1. Th2N2S in P-3m1, No. 164: r²SCAN+rVV10 calculated density 9.04 g/cm^3, energy above the convex hull of competing phases -284 meV atom⁻¹, cohesive energy (E_coh) 7.39 eV/atom; vs experiment: density = 9.04 g/cm³ (Ce2O2S type, X-ray density, X-ray diffraction)
2. Ta2Si in I4/mcm, (211) surface: r2SCAN specific surface energy 2.72 J m⁻²
3. Mo3BaB3 in Pm-3n, No. 223: r2SCAN total magnetic moment per atom 0.27 μB/atom
4. (311) TaBiK2O6 surface in Fm-3m, No. 225: r²SCAN+rVV10 specific surface energy 1.17 J m⁻²
5. CoAsS in Pmn21: HSE06 theoretical band gap 0.81 eV; vs experiment: CoAsS (cobaltite, Pca21): band gap = 0.75 eV (298 K)
6. BaCaAs in I4/mmm: r²SCAN+rVV10 total magnetic moment per atom 0.00 μB/atom
7. TcLi3O5 in C2/m, No. 12: r²SCAN+rVV10 theoretical min. direct gap 1.81 eV
8. C center in Al35Ga10In3N48 at −1.5% lattice strain: HSE (32% exact exchange) mixing energy with respect to the strain-free binaries 68 meV per cation
9. CdCs4O3 in C2/c, No. 15: r2SCAN total magnetic moment per atom 0.00 μB/atom
10. FeCoSr2O6 in P4/mmm, No. 123: r²SCAN+U total magnetic moment per atom 0.00 μB/atom; vs experiment: SrFe0.5Co0.5O3 (alloy, Pm-3m): saturation moment per atom = 0.604 μB
11. ZrRb2O3 in Cmcm, No. 63: r2SCAN area-averaged γ of the equilibrium crystal shape (ECS) 0.47 J m⁻², percentage of total facet area from the dominant form in the equilibrium morphology 50 %, ECS flatness 1.01, elongation of the Wulff shape 1.75, sphericity Ψ of the equilibrium particle shape 0.89, 5 nm particle formation energy -2.587 eV/atom
12. (110) NiS2 surface in Pnnm, No. 58: r2SCAN (remark: may be polar) specific surface energy 0.80 J m⁻²
13. TiBaF6 in R-3m, No. 166: LDA total magnetic moment per atom 0.00 μB/atom
14. LaNi2B2 in I4/mmm: r2SCAN ΔHf -0.40 eV/atom
15. Co4La3Ge2Si2 in I4/mmm, No. 139: r2SCAN maximum local magnetic moment 1.11 μ_B, saturation magnetization 0.00 T, magnitude of the spin polarisation P at the Fermi energy 0.0 %, energy change from FM to the most stable non-FM ordering -12 meV per magnetic atom
16. IrPS in Pca2_1, No. 29: TASK theoretical band gap 2.19 eV